PBEsol run on wurtzite AlAs, uniaxial strain ε = -1.2% along [0001] finished: average volume per atom = 22.7 A^3/atom; vs measured: unstrained AlAs (F-43m): volume 22.67 Å³/atom (diffraction)
DD-RSH-CAM+SOC run on La2InS4Cl (C2/m) finished: computed energy gap = 2.28 eV
optB86b-vdW run on TiHf4AlC2 (P-6m2) (remark: doubtful: it includes the strain energy of another functional's geometry) finished: formation energy = -0.61 eV atom⁻¹
MS1 run on CaNiO2 (Cmcm) finished: magnetic moment = 0.00 μB per atom
MACE-MPA-0 (machine-learned potential) run on Ti3PtN (Pmmm) finished: lowest q = 0 optical phonon frequency ν_opt (minus sign if imaginary) = 55.66 cm-1
HSE06 run on Ti3Zn2CuGa6 (C2/m) finished: average volume per atom = 14.8 A^3/atom
r2SCAN+D3(BJ) run on CuZn2AlS4 (I-42m) finished: direction-averaged hole mass mh (harmonic mean) = 0.762 m_e
PBEsol run on Ca2HfZrSbP3 (Pm) finished: lowest q = 0 optical phonon frequency ν_opt (minus sign if imaginary) = 82.96 cm-1
PET-OMAD-S (machine-learned potential) run on Ga3AlPAs3 (R3m), +2.4% biaxial strain in the (11-20) plane finished: average volume per atom = 22.9 A^3/atom
PBEsol0 run on CaO, +2% (110) biaxial strain, out-of-plane dimension fixed finished: computed energy gap = 5.92 eV; vs measured: unstrained CaO (Fm-3m): band gap 7.0 eV
GW (G0W0 from r2SCAN) run on Ba3HfZr2O9 (P-3m1), sheared by +2.25% between the [0001] and [11-20] axes finished: computed minimum vertical band gap = 5.063 eV
r2SCAN run on ordered ZnSn0.5Si0.5P2 (I-4) finished: electron band mass = 0.40 m_e